formula, symmetry, system, functional, result, expt.
NiMn₂Se₃, P6₃/mcm, -, r2SCAN, calculated energy band gap 0.6 eV, -
Te3O8, C2, -, r²SCAN+rVV10, bulk modulus B_0 95 GPa, -
Lu₃O₄I, Cmcm, -, HSE06, calculated min. direct gap 5.01 eV, -
cubic CsFeO₂, -, start: r²SCAN, DFT (r²SCAN), E_g (r2SCAN starting point of G0W0) 3.04 eV, -
tetragonal LaVO4, I41/amd, -, "a learned potential, at 300 K with vibrations, on a structure that the potential relaxed and DFT didn't", volume at 300 K from a machine-learned potential including vibrational effects 15.14 Å3/atom, LaVO4 (P21/c): volume 13.91 Å³/atom (diffraction)
Eu₂HCl₄, R-3m, -, r2SCAN, E_f -2.3 eV per atom, -
NbNTe, P4/nmm, compare: mixture, PBEsol, E_g (PBEsol) 0.00 eV, -
Li₄TiO₄, P4/nmm, -, HSE06, calculated min. direct gap 4.73 eV; density 2.12 g/cm3; energy above the lowest-energy combination of other phases 171 meV/atom, -
Cs₂GeI₄, Fmm2, -, r²SCAN+rVV10, average volume per atom 46 Å3/atom, -
NaCdMoF6, P321, -, r²SCAN+U, average volume per atom 14 Å3/atom, -
NiAl₂O₄, Imma, -, r²SCAN+rVV10, net magnetization 0.0 μB/atom, -
Ca3HgTl, I4mm, -, r2SCAN, average volume per atom 31 Å3/atom, -